Relaxed structures from a DFT study of B on O's site in BaTiO3 (P4mm)

They can include metastable forms and reference structures, such as a clean host or a free molecule. Learned potentials proposed many of the starting structures, and made any amorphous part.

A periodic cell (BBa12O35Ti12, charge +1), relaxed in DD-RSH-CAM with forces of up to 0.15 eV/Å left:
60
Lattice="-3.972 -7.944 -4.1134 3.972 -7.944 4.1134 -7.944 3.972 4.1134" pbc="T T T"
O -3.264 -5.923 -2.94
Ti -6.216 -5.952 -2.204
O -2.007 -11.82 -2.028
O -3.939 -9.872 -2.009
O -5.876 -7.758 -2.002
O -7.987 -5.906 -2.015
O -1.875 -7.951 -1.881
O -1.891 -3.922 -1.888
O -5.971 -9.885 0.031
Ba -4.004 -8.014 0.024
Ba -7.927 -3.979 -0.003
Ba -3.952 -3.968 0.018
O -2.067 -13.846 0.106
O -9.943 -5.895 0.118
O -5.892 -5.922 0.081
Ba 0.027 -3.961 0.062
O -2.007 -9.931 0.209
O -2.068 -5.938 0.156
O -5.949 -1.996 0.159
O -2.007 -1.965 0.18
Ti -9.969 -5.965 1.908
Ti -5.943 -6.021 1.894
Ti -6.029 -9.999 1.959
Ti -2.032 -10.005 1.992
Ti -1.99 -6.062 2.022
Ti -5.9 -2.063 1.984
Ti -2.017 -2.06 2.03
O -1.917 -11.942 2.135
O -5.991 -11.832 2.108
O 0.01 -9.953 2.139
O -3.958 -9.949 2.131
O -5.948 -7.89 2.058
O -1.991 -7.927 2.136
O 1.955 -7.876 2.114
O -3.972 -5.961 2.131
O -7.891 -5.923 2.057
O -0.08 -5.935 2.097
O -5.893 -3.932 2.121
O -2 -3.895 2.126
O -3.947 -1.924 2.121
O -5.95 0.078 2.118
O -7.788 -1.989 2.227
Ti -9.631 -2.142 2.306
Ba 3.809 -8.06 4.033
Ba -8.074 -7.819 3.954
Ba -0.052 -3.961 4.045
Ba -3.998 -7.987 4.094
Ba -0.023 -7.989 4.069
Ba -3.997 -4.015 4.091
Ba -3.982 -0.015 4.094
O -2.018 -5.954 4.229
Ba -7.854 -4.079 4.184
O -5.966 -6.005 4.301
O -5.964 -1.974 4.258
B -6.232 -9.892 4.394
Ti -6.011 -6.104 6.104
Ti -2.102 -6.033 6.052
Ti -5.941 -2.048 6.062
O -3.955 -5.936 6.219
O -4.037 -1.955 6.151

A periodic cell (BBa12O35Ti12, net moment 1 μB), relaxed in DD-RSH-CAM with forces of up to 0.20 eV/Å left:
60
Lattice="-3.972 -7.944 -4.1134 3.972 -7.944 4.1134 -7.944 3.972 4.1134" pbc="T T T"
Ti -5.992 -5.973 -2.173
O -1.96 -11.896 -2.02
O -3.885 -9.917 -2.028
O -5.944 -7.914 -2.018
O -1.972 -7.889 -2.028
O -7.898 -5.935 -2.006
O -1.971 -3.994 -2.008
Ti -2.083 -5.971 -1.912
O -3.971 -5.95 -1.905
Ba -0.069 -11.89 -0.038
Ba -4.027 -7.979 -0.016
Ba -7.906 -3.998 -0.05
Ba -4.017 -3.933 0.007
Ba -0.017 -3.946 -0.01
O -1.943 -13.892 0.148
O -1.942 -9.912 0.116
O -9.901 -5.935 0.126
O -5.959 -5.955 0.164
O -1.957 -5.96 0.176
O -5.981 -1.981 0.161
O -1.969 -1.996 0.151
Ti -6.071 -9.944 1.898
Ti -2.063 -9.94 1.924
Ti -9.985 -5.975 1.928
O -3.883 -9.923 2.008
Ti -6.018 -5.967 1.955
Ti -2.031 -5.971 1.99
Ti -6.045 -1.986 1.971
Ti -2.073 -2.005 2.018
O -5.955 -11.896 2.083
O -1.954 -11.893 2.111
O 0.074 -9.933 2.114
O -5.958 -7.957 2.097
O -1.947 -7.932 2.128
O 2.009 -7.937 2.101
O -3.919 -5.974 2.125
O 0.05 -5.954 2.119
O -7.894 -5.947 2.114
O -5.934 -3.98 2.126
O -1.966 -3.986 2.111
O -3.927 -1.987 2.106
O -5.929 0.021 2.116
O -7.865 -1.979 2.19
Ba -3.992 0.007 4.05
B -5.938 -9.933 4.13
Ba -0.005 -7.959 4.087
Ba 3.889 -7.996 4.086
Ba -3.941 -7.925 4.078
Ba -7.947 -3.991 4.097
Ba -4 -3.987 4.063
Ba -0.015 -3.972 4.065
O -1.955 -1.986 4.069
O -1.974 -5.956 4.25
O -5.963 -1.985 4.24
O -5.944 -5.98 4.265
Ti -6.006 -2.005 6.031
Ti -6.022 -5.982 6.068
Ti -2.028 -5.96 6.06
O -3.969 -1.986 6.11
O -3.91 -5.961 6.221

A periodic cell (BBa12O35Ti12, charge -1, net moment 2 μB), relaxed in DD-RSH-CAM with forces of up to 0.23 eV/Å left:
60
Lattice="-3.972 -7.944 -4.1134 3.972 -7.944 4.1134 -7.944 3.972 4.1134" pbc="T T T"
Ti -5.971 -5.969 -2.171
O -1.954 -11.916 -2.005
O -3.892 -9.933 -2.028
O -5.947 -7.909 -2.019
Ti -2.038 -5.976 -2.028
O -7.908 -5.947 -2.011
O -1.963 -7.974 -1.943
O -3.979 -5.953 -1.942
O -1.97 -3.933 -1.929
Ba -7.934 -4.002 -0.052
Ba -0.044 -11.885 -0.037
Ba -4.008 -7.964 -0.035
Ba -3.996 -3.95 -0.004
Ba -0.015 -3.945 -0.002
O -1.95 -13.886 0.144
O -1.953 -9.928 0.136
O -9.903 -5.93 0.137
O -5.954 -5.938 0.14
O -1.963 -5.967 0.197
O -5.986 -1.986 0.154
O -1.976 -1.983 0.15
Ti -6.049 -9.941 1.936
Ti -2.057 -9.937 1.936
Ti -6.004 -5.979 1.932
Ti -9.977 -5.939 1.946
Ti 1.926 -9.974 1.994
O -3.907 -9.926 2.018
O -5.95 -7.92 2.025
Ti -2.025 -5.971 1.982
Ti -6.039 -1.986 1.961
Ti -2.067 -2.007 2.039
O -1.964 -11.893 2.116
O 0.051 -9.921 2.13
O -1.962 -7.948 2.133
O 2.01 -7.91 2.12
O -7.884 -5.953 2.112
O -3.937 -5.963 2.126
O 0.039 -5.955 2.129
O -5.939 -3.963 2.126
O -1.975 -3.986 2.113
O -3.938 -1.986 2.1
O -5.937 -0.001 2.117
O -7.89 -1.983 2.167
O -1.953 -1.976 4.022
B -5.953 -9.933 4.116
Ba -0.001 -7.959 4.093
Ba 3.909 -7.993 4.086
Ba -3.971 -7.918 4.078
Ba -7.941 -3.993 4.106
Ba -4.009 -3.985 4.076
Ba -0.011 -3.967 4.063
Ba -3.999 0.007 4.058
O -1.971 -5.973 4.237
O -5.966 -1.983 4.245
O -5.951 -5.982 4.294
Ti -2.02 -5.945 6.042
Ti -6.002 -1.994 6.043
O -1.976 -3.989 6.126
O -3.953 -1.985 6.122
O -3.907 -5.958 6.226

A periodic cell (BBa12O35Ti12, charge -2, net moment 1 μB), relaxed in DD-RSH-CAM with forces of up to 0.15 eV/Å left:
60
Lattice="-3.972 -7.944 -4.1134 3.972 -7.944 4.1134 -7.944 3.972 4.1134" pbc="T T T"
Ti -5.952 -5.964 -2.157
O -1.964 -11.922 -1.988
O -3.91 -9.939 -2.034
O -5.941 -7.908 -2.035
O -7.917 -5.974 -2.01
Ti -2.02 -5.971 -2.023
O -1.978 -7.999 -1.923
O -4.001 -5.951 -1.926
O -1.985 -3.926 -1.916
Ba -4.008 -7.957 -0.026
Ba -7.937 -4.005 -0.044
Ba -3.986 -3.946 0.011
Ba -0.004 -3.948 0.009
O -1.968 -9.932 0.144
O -9.901 -5.945 0.146
O -5.96 -5.907 0.121
O -5.999 -1.988 0.142
O -1.975 -1.979 0.09
O -1.952 -13.877 0.15
O -1.968 -5.981 0.221
Ti -2.035 -9.932 1.949
Ti -5.985 -5.979 1.934
Ti 1.945 -9.978 2.042
Ti -5.992 -9.932 2.012
O -3.929 -9.928 2.031
O -5.947 -7.82 2.006
Ti -1.996 -5.967 2.005
Ti -9.959 -5.929 1.956
Ti -6.028 -1.98 1.959
O -1.98 -11.894 2.115
O 0.018 -9.922 2.135
O -1.981 -7.964 2.133
O 2.001 -7.905 2.133
O 0.011 -5.958 2.142
O -7.914 -5.933 2.119
O -3.953 -5.939 2.131
O -1.974 -3.991 2.098
O -5.943 -3.932 2.138
O -3.946 -1.986 2.077
Ti -2.043 -2.003 2.074
O -5.94 -0.035 2.128
O -7.903 -1.985 2.179
O -1.97 -1.977 3.945
Ba 0.01 -7.963 4.101
Ba 3.925 -7.994 4.084
Ba -7.961 -7.905 4.08
Ba -3.982 -7.906 4.089
Ba -7.922 -3.99 4.122
Ba -3.997 -3.977 4.089
Ba -0.011 -3.971 4.068
Ba -3.979 -0.001 4.067
B -5.958 -9.937 4.158
O -1.973 -6.007 4.212
O -5.955 -5.965 4.314
O -5.962 -1.979 4.257
Ti -2.002 -5.933 6.037
O -1.973 -4.096 6.097
Ti -5.956 -1.988 6.06
O -3.994 -1.984 6.145
O -3.933 -5.981 6.224

A periodic cell (BBa12O35Ti12, charge -3), relaxed in DD-RSH-CAM:
60
Lattice="-3.972 -7.944 -4.1134 3.972 -7.944 4.1134 -7.944 3.972 4.1134" pbc="T T T"
Ti -5.927 -5.959 -2.158
O -3.915 -9.942 -2.052
O -1.979 -11.935 -2.005
O -5.962 -7.909 -2.046
O -7.95 -5.961 -1.999
O -1.976 -8.021 -1.932
O -4.049 -5.953 -1.926
O -1.982 -3.913 -1.928
Ba -4.002 -7.962 -0.033
Ba -7.929 -3.996 -0.026
Ba -3.977 -3.953 0
Ba -0.012 -3.943 -0.008
O -1.977 -13.873 0.147
O -1.966 -9.923 0.12
O -9.9 -5.949 0.14
O -5.952 -5.939 0.134
O -5.984 -1.99 0.143
O -1.996 -1.985 0.062
O -1.985 -5.986 0.221
Ti -2.048 -9.93 1.94
Ti -5.965 -5.994 1.945
Ti 1.949 -9.983 2.046
O -3.898 -9.929 1.995
O -5.948 -7.876 2.014
Ti -1.973 -5.969 1.988
Ti -9.956 -5.92 1.963
Ti -9.943 -1.996 1.985
Ti -6.029 -1.981 1.977
O -1.981 -11.894 2.109
O 0.024 -9.921 2.122
O -1.975 -7.963 2.129
O 1.986 -7.893 2.114
O -7.908 -5.956 2.116
O -3.97 -5.953 2.134
O -0.012 -5.956 2.123
O -5.94 -3.952 2.129
O -1.986 -3.992 2.086
O -3.952 -1.988 2.068
Ti -2.05 -2.001 2.076
O -5.939 -0.022 2.12
Ti -5.987 -9.934 2.152
O -7.886 -1.989 2.17
O -1.967 -1.974 3.913
B -5.959 -9.937 4.128
Ba 0.012 -7.962 4.093
Ba 3.923 -7.986 4.086
Ba -7.959 -7.912 4.085
Ba -3.971 -7.91 4.103
Ba -7.924 -3.993 4.106
Ba -3.987 -3.979 4.095
Ba -0.013 -3.959 4.064
Ba -3.971 -0.003 4.073
O -1.955 -5.977 4.23
O -5.973 -1.979 4.217
O -5.954 -5.96 4.297
Ti -1.978 -5.919 6.047
Ti -5.925 -1.985 6.041
O -1.977 -4.038 6.107
O -4.028 -1.981 6.106
O -3.928 -5.962 6.226

A periodic cell (BBa12O35Ti12, net moment 3 μB), relaxed in DD-RSH-CAM with forces of up to 0.20 eV/Å left:
60
Lattice="-3.972 -7.944 -4.1134 3.972 -7.944 4.1134 -7.944 3.972 4.1134" pbc="T T T"
Ti -5.98 -5.98 -2.169
O -1.961 -11.91 -2.003
O -3.915 -9.931 -2.014
O -5.945 -7.927 -2.006
O -7.9 -5.949 -2.012
O -1.967 -7.964 -1.926
O -3.965 -5.952 -1.928
Ti -2.042 -5.973 -1.932
O -1.969 -3.935 -1.925
Ba -0.061 -11.879 -0.044
O -5.945 -9.929 0.015
Ba -4.002 -7.957 -0.034
Ba -7.919 -4.023 -0.041
Ba -4.012 -3.948 -0.013
O -1.973 -9.933 0.15
O -5.956 -5.953 0.15
O -1.972 -5.961 0.134
O -1.949 -13.896 0.15
O -9.914 -5.923 0.151
O -5.985 -1.981 0.157
O -1.983 -1.976 0.151
Ti -6.028 -9.942 1.831
Ti -2.06 -9.945 1.94
Ti -6.021 -5.982 1.938
O -5.931 -11.906 2.044
O -7.893 -9.93 2.038
Ti -2.035 -5.967 1.964
Ti -9.988 -5.941 1.952
Ti -6.039 -1.989 1.962
Ti -2.063 -2.003 1.963
O -1.969 -11.892 2.118
O -3.929 -9.923 2.05
O 0.049 -9.92 2.117
O -5.933 -7.946 2.055
O -1.963 -7.925 2.115
O 2.008 -7.923 2.111
O -7.885 -5.96 2.114
O -3.912 -5.96 2.107
O 0.048 -5.956 2.103
O -5.936 -3.969 2.115
O -1.97 -3.977 2.103
O -3.933 -1.987 2.103
O -5.934 0.016 2.107
O -7.891 -1.98 2.174
Ba -0.013 -7.95 4.077
Ba 3.906 -7.994 4.068
Ba -3.946 -7.9 4.082
Ba -7.937 -3.999 4.097
Ba -4.016 -3.992 4.068
Ba -0.002 -3.989 4.053
Ba -7.942 0.026 4.095
Ba -4.016 0.016 4.057
B -5.953 -9.931 4.189
O -1.966 -5.959 4.232
O -5.95 -1.983 4.247
O -5.948 -5.99 4.27
Ti -2.024 -5.947 6.038
Ti -6.001 -2 6.036
Ti -6.021 -6.002 6.074
O -3.904 -5.949 6.216

A periodic cell (BBa12O35Ti12, net moment 1 μB), relaxed in DD-RSH-CAM with forces of up to 0.23 eV/Å left:
60
Lattice="-3.972 -7.944 -4.1134 3.972 -7.944 4.1134 -7.944 3.972 4.1134" pbc="T T T"
Ti -6.029 -5.987 -2.177
O -1.942 -11.902 -1.997
O -3.894 -9.932 -2.018
O -5.93 -7.894 -2.013
O -7.895 -5.951 -2.028
O -3.878 -5.956 -2.031
O -1.95 -7.96 -1.912
Ti -2.036 -6.002 -1.924
O -1.962 -3.925 -1.906
Ba -0.055 -11.862 -0.029
Ba -4.011 -7.978 -0.031
Ba -7.929 -4.027 -0.046
Ba -4.001 -3.946 -0.007
Ba -0.072 -0.068 -0.021
O -1.959 -13.884 0.136
O -5.939 -5.923 0.112
O -5.971 -1.979 0.128
O -1.97 -9.936 0.162
O -1.948 -5.956 0.164
O -9.904 -5.921 0.152
O -1.969 -1.973 0.167
Ti -6.048 -9.964 1.893
Ti -6.021 -6.001 1.917
Ti -6.042 -1.994 1.929
Ti -2.063 -9.955 1.964
Ti 1.917 -9.984 1.995
O -5.932 -7.897 2.008
Ti -9.991 -5.952 1.959
Ti -2.051 -5.981 1.993
Ti -2.073 -2.022 2.022
O -1.956 -11.894 2.119
O -7.868 -9.932 2.092
O -3.928 -9.925 2.08
O 0.049 -9.914 2.131
O -1.969 -7.927 2.123
O 2.014 -7.913 2.13
O -7.876 -5.942 2.1
O -3.92 -5.949 2.105
O 0.054 -5.95 2.129
O -1.972 -3.971 2.11
O -5.941 -3.94 2.106
O -7.917 -1.977 2.099
O -3.938 -1.98 2.091
O -5.942 0.003 2.097
B -5.95 -9.928 4.136
Ba -0.009 -7.961 4.084
Ba -3.976 -7.898 4.077
Ba -7.93 -4.003 4.113
Ba -4.039 -3.984 4.066
Ba -0.013 -3.974 4.055
O -1.959 -1.975 4.068
Ba -7.946 0.023 4.106
Ba -4.015 0 4.052
O -1.985 -5.98 4.213
O -5.952 -5.987 4.293
O -5.959 -1.978 4.268
Ti -2.053 -5.946 6.029
O -1.963 -3.998 6.11
Ti -6.034 -2.003 6.069
O -3.904 -5.957 6.215
